HSE06+D3 gives Cs2GeSe3 (C2/m) a heat of formation of -1.05 eV atom⁻¹.
r2SCAN+rVV10 predicts that LiSi2N3(010) surface (Cmc2_1) has an E_surf of 2.32 J m-2.
the study of doping limits (r2SCAN+rVV10, against HSE06's band edges) predicts that Tl9SmTe6 (I4/m) has a CBM energy minus n-type Fermi-level pinning energy of 0.25 eV and an EF − EV at the p-type doping limit of -0.43 eV.
r2SCAN+rVV10 gives the (110) surface of La3ZrO (Pm-3m) (remark: perhaps lowered by a distortion) an E_surf of 1.21 J m-2.
Experiment gives HfS3 (monoclinic ZrSe3-type, P21/m) a smallest direct gap of 2.3 eV (nanostructure, UV-vis-NIR absorption). hybrid DFT (HSE06) gives HfS3 (hafnium trisulfide) (P2_1/m) a calculated direct gap Eg^dir of 2.03 eV.
DFT (r2SCAN) predicts that the (110) surface of Zr2Ru5SiB2 (P4/mbm) has an E_surf of 2.64 J m-2.
RPBE gives HfZr3N2 (Amm2) (slab: large) a DFT (RPBE) adsorption energy for H* of -1.17 eV.
r2SCAN+U predicts that La3U2O10 (Cm) has a heat of formation of -3.69 eV atom⁻¹.